1. InAlPSb (Pmm2), biaxially strained by +2% in the (001) plane: revPBE+D3(BJ) volume 27 Å³/atom
2. HfZrTi2O8 (Pm): DFT (PBEsol) volume 11 Å³/atom
3. Ba2LaTaO6 (C2/m): GW (G0W0 from PBE) calculated smallest direct gap 5.122 eV
4. NaLi2CuO2 (I4mm), -1.5% biaxial strain in the (001) plane: SevenNet-l3i5 (machine-learned potential) volume 12 Å³/atom
5. arsenic(V) fluoride (I4/m), pressure: 1 GPa: DFT-LDA volume 11 Å³/atom [measured: AsF5 (P63/mmc) at ambient pressure: volume 15.42 Å³/atom (diffraction)]
6. δ-TiCu (P4/mmm), +3.6% uniaxial strain along [100], other dimensions held: PET-OMat-S (machine-learned potential) energy relative to the unstrained cell 6.739 meV/atom, uniaxial stress, positive in tension 4.137 GPa
7. LiBiV₂O₇ (C2): MACE-MPA-0 (machine-learned potential) lowest optical phonon at the zone centre (negative if imaginary) 76.30 cm⁻¹
8. PdNiTe4 (P2/m), +1.5% biaxial strain in the (001) plane: PBE+D3(BJ) longest distance from Pd to its first shell of neighbours 2.705 Å, strain normal to the (001) plane -1.227 %
9. δ-AuSn (P6₃/mmc), pressure: 4 GPa: DFT (PBEsol) density of states within about 0.2 eV of the Fermi level 0.312 states/eV per atom, mean Fermi velocity 11.34 10⁵ m/s, Drude plasma energy (mean over directions) 7.511 eV, Drude plasma energy (in the basal plane) 7.731 eV, Drude plasma energy (along c) 7.050 eV, resistivity times mean free path, ρλ (mean over directions) 10.58 10⁻¹⁶ Ω m²
10. LiCuI₂ (P4/mmm): SevenNet-l3i5 (machine-learned potential) bulk modulus 34 GPa
11. Mn₂Co₃Ni₃ (P-4m2): PET-OMat-S (machine-learned potential) bulk modulus 131 GPa
12. WMoSe₄ (P-6m2), biaxially strained by -1.2% in the (0001) plane: PBE+D3(BJ) static dielectric constant 14
13. PtNi₃Si₄ (Pm): RPBE (remark: doubtful: it includes the strain energy of another functional's geometry) formation energy -0.5 eV/atom
14. Cs₂AuPBr₆ (P4/mmm): PET-OMAD-S (machine-learned potential) volume 31 Å³/atom
15. ScY2AlO6 (Cm): MACE-MPA-0 (machine-learned potential) bulk modulus 85 GPa
16. LuAgAs4O12 (P-1): vdW-DF-C09 (remark: doubtful: it includes the strain energy of another functional's geometry) formation energy -1.3 eV/atom
17. Mg3Zn5Te8 (Pmm2), Pmm2 order with 58% unlike pairs: DFT (PBE) (remark: doubtful: it includes the strain energy of another functional's geometry) energy relative to the Pmm2 order with 54% unlike pairs -1.671 meV/atom
18. Al₄P₃Sb (R3m), +1% [0001] uniaxial strain: DFT (PBE) energy relative to the unstrained cell 0.908 meV/atom, uniaxial stress, positive in tension 1.299 GPa
19. TaNbC₂ (Fd-3m): MS2 density of states within about 0.4 eV of the Fermi level 0.329 states/eV per atom
20. AlB2-type zirconium boride: MACE-MPA-0 (machine-learned potential) formation energy -1.0 eV/atom [measured: formation enthalpy -322.59 kJ/mol, or -1.1145 eV/atom (298 K)]
21. GdGa₂AlO₆ (Cm): DFT (PBEsol) magnetic moment 0.7 μB/atom
22. CsGeFI2 (Pm): optB88-vdW volume 36 Å³/atom
23. SnSb₂O₆ (R3), R3-type order, 45% pairs of dissimilar atoms: SevenNet-0 (machine-learned potential) formation energy -1.3 eV/atom
24. W2Re2Se7Te (P3m1): PBE+D3(BJ) formation energy -0.3 eV/atom
25. HfGeSi2O8 (Imm2), at 10 GPa: r2SCAN meta-GGA calculated smallest direct gap 3.746 eV
26. ZrHf₃Si₄ (Pmm2), lattice parameters set to ZrTi₃Si₄ values: DFT (PBE) density of states within about 0.2 eV of the Fermi level 0.393 states/eV per atom
27. HfZrGe2O8 (I-4m2): SCAN electron effective mass 0.52 m_e
28. bcc palladium: GFN1-xTB (tight binding) volume 16 Å³/atom [measured: Pd (Fm-3m): volume 14.71 Å³/atom (diffraction)]
29. LiScSe₂ (Imma): DFT-LDA volume 19 Å³/atom
30. NaAlTe₂ (I4/mcm), +1.5% [100] uniaxial strain: DFT (PBEsol) lattice constant c 6.771 Å, density 4.537 g/cm³, mean distance to the nearest neighbour 2.831 Å, shortest distance from Te to its first shell of neighbours 2.646 Å, longest distance from Te to its first shell of neighbours 2.646 Å [measured: unstrained NaAlTe2 (I4/mcm): c = 6.71 Å]
31. gamma-indium(II) selenide: vdW-DF2 lowest optical phonon at the zone centre (negative if imaginary) 34.21 cm⁻¹
32. high-temperature barium metagermanate: HSE06 hybrid DFT calculated band gap 5.5 eV